La2Zn6Si3 (space group P-62m) was studied in r2SCAN, where its heat of formation equals -0.48 eV per atom.

LuMg2S3 (space group P-3m1) was studied in r2SCAN+rVV10, where its heat of formation equals -1.77 eV per atom.

thulium oxide iodide (space group P4/nmm) (temperature: 300) was studied in Boltzmann equation in r2SCAN+D4, where its average κL at 300 K (BTE, r2SCAN) equals 5.42 W/(m K), its lowest principal lattice thermal conductivity at 300 K from the phonon Boltzmann equation with r2SCAN force constants equals 0.54 W/(m K), its lattice thermal conductivity anisotropy κ_max/κ_min at 300 K (dispersion-corrected r2SCAN) equals 14.7, its mean phonon Γ/ω (r2SCAN+vdW, 300 K) equals 2.1 % and its relative coherence contribution to the lattice thermal conductivity at 300 K (BTE, r2SCAN) equals 2.00 %.

Within r2SCAN+U, a (112̄0)-oriented surface of ScMo₃O₇(OH) (space group P6₃mc) is found to have an E_vac − E_VBM of 5.31 eV.

Within r2SCAN, Ba₃La₂ZnPb₃ (space group P6₃/mcm) is found to have a density ρ of 6.73 g/cc, an energy relative to competing phases of 175 meV per atom, a cohesive energy (E_coh) of 3.21 eV per atom and an electronic DOS g(EF) of 0.27 per eV per atom.

Within r2SCAN+U, SrNiO₂ (space group Pmmn) is found to have a volume per atom of 13.2 Å³/atom. As measured, SrNiO2 (Cmcm) has a volume of 14.34 Å³/atom (diffraction).

ZrNb₆ (space group R3̄) was studied in r2SCAN with the coupling to phonons, where its r2SCAN Sommerfeld coefficient equals 77.59 mJ/(mol K²).

SrAcGaTiO6 (space group F-43m) was studied in r2SCAN, where its density ρ equals 7.25 g/cc, its energy relative to competing phases equals -6 meV per atom and its cohesive energy (E_coh) equals 6.20 eV per atom.

Within r2SCAN+U, Fe₅O₇ (space group F4̄3m) is found to have a heat of formation of -1.51 eV per atom.

Within r2SCAN+rVV10, the (001) surface of Sm3Bi7 (space group Immm) is found to have a work function of 4.24 eV.

K₂Li₂Ba₄Ag₄Po₃Te₉ (space group Pmm2) (wavelength: 633, thickness: 10) was studied in r2SCAN, where its polarised reflectance contrast ΔR at 633 nm equals 39 points and its red-green coordinate a* minus yellow-blue coordinate b* equals 37.

The (10-1) surface of LiZnTiVN4 (space group Pc) was studied in r2SCAN, where its surface energy γ equals 1.37 J/m².

Within r2SCAN, Sc₃Os₃BeGe₂ (space group P6̄2m) is found to have a G-modulus of 99 GPa and an elastic modulus (E) of 249 GPa.

A (210)-oriented surface of Rh₄Pd₆CdSi₅ (space group Pm) was studied in PBEsol, where its surface energy γ equals 1.70 J/m².

Within HSE06, Ge₄Si₅O₁₈ (space group C2) is found to have a calculated electronic band gap of 5.89 eV.

ScB₄ (space group P4/mbm) was studied in r2SCAN, where its G-modulus equals 106 GPa and its elastic modulus (E) equals 266 GPa.

Within r2SCAN, TiVRe₂ (space group Fm3̄m) is found to have a width of the photon-energy interval showing hyperbolic behaviour of 0.00 eV, a chroma of 1, a CIELAB lightness of 78, an a* of 0.00, a b* value of 0.0 and a lowest plasma energy ħω_p over all polarisations of 6.80 eV.

Hf₄Nb₂O₁₃ (space group Ima2) was studied in MPB, on r2SCAN with the gap of HSE06, where its shortest anomalous-dispersion wavelength λ_min of a waveguide equals 568 nm.

Within r2SCAN with the coupling to phonons, RhGa₈ (space group I4/mcm) (spin-orbit: if heavy) is found to have a γ (r2SCAN, with SOC correction if any) of 12.86 mJ/(mol K²).

yttrium titanium tantalum oxide (space group P3) was studied in r2SCANh, where its electronic part of the relative permittivity (εel) equals 4.37, its lowest Γ-point optical vibrational wavenumber equals 39 1/cm and its maximum phonon frequency ω_max at Γ (with NAC) equals 779 1/cm.

A (123)-oriented surface of oxygen difluoride (space group Imm2) was studied in r2SCAN+rVV10, where its surface energy γ equals 0.09 J/m².

Within r2SCAN, AuSi (space group Pmma) is found to have a heat of formation of 0.04 eV per atom.

Sc2Ti5O13 (space group P-1) was studied in Meep, on r2SCAN with the gap of HSE06, where its metalens zone efficiency at 365 nm equals 86 %.

Within r2SCAN, SrAu2Sn2 (space group I4/mmm) is found to have a heat of formation of -0.55 eV per atom.

Within r2SCAN+U, Ta₂V₄O₉ (space group P3̄c1) is found to have a volume per atom of 11.2 Å³/atom.

Within PBEsol, a (0001)-oriented surface of DyNbB₄ (space group P6/mmm) is found to have a work function of 3.17 eV.

Co₂AlGe₂ (space group P3m1) was studied in LDA, where its volume per atom equals 12.7 Å³/atom.

Within r2SCAN, a (112̄0)-oriented surface of Y₃ZrO₆ (space group R3̄) (remark: perhaps lowered by a distortion) is found to have a surface energy γ of 1.05 J/m².

Er2SiO4Se (space group Pbcm) was studied in r2SCAN, where its heat of formation equals -3.32 eV per atom.

Within r2SCAN, Y₃MgO (space group Pm3̄m) is found to have a net magnetization of 0.00 Bohr magnetons per atom.

Within HSE06, germanium(IV) oxide (space group I4/m) is found to have a calculated electronic band gap of 5.05 eV. Measurements on GeO2 (rutile, P42/mnm) find an optical gap of 5.35 eV (direct-allowed transition).

Within r2SCAN+U, molybdenum(IV) oxide (space group Fm3̄m) is found to have a calculated minimum direct band gap of 3.31 eV.